zinc orthoborate in P-1 by r²SCAN -> volume 11.3 Å^3/atom; vs observed: Zn3(BO3)2 (Cc): volume 11.16 Å³/atom (diffraction)
Li2Al2GeTe6 in C2 by r2SCAN+rVV10 -> net magnetic moment μ 0.00 μB/atom
hcp Mg in P63/mmc by r2SCAN+rVV10 -> E_form 0.00 eV atom⁻¹
TmRh2P2 in I4/mmm by r²SCAN -> shear modulus 80 GPa, modulus of elasticity 211 GPa
Sc3Ni(0 1 0) slab in Pnma, no spin by r²SCAN -> γ_surf 1.40 J/m^2
CuGaSnSeS3 in P1 by HSEsol -> volume 22.1 Å^3/atom
SrFeO4 in I41/a by r²SCAN -> shear modulus 28 GPa, modulus of elasticity 74 GPa
NaCuCdGeS4 in I-4 by HSE06+D3 -> theoretical E_g (direct) 2.22 eV, theoretical SOC-corrected band gap 2.21 eV, D_calc 3.88 g/cm3, energy relative to competing phases 50 meV per atom
NaTlCd2Te4 in I-42m by HSE -> theoretical E_gap 1.32 eV
Mg2RhPt2(1 0 5) slab in I4/mmm by GGA-PBEsol -> γ_surf 1.48 J/m^2
Li3SrAlO4 in P-1 by r²SCAN -> E_form -2.66 eV atom⁻¹
FrCsS in P4/nmm, (101) surface by band alignment in G0W0 (on r2SCAN's bands) -> E_vac − E_VBM at the G0W0 level 3.89 eV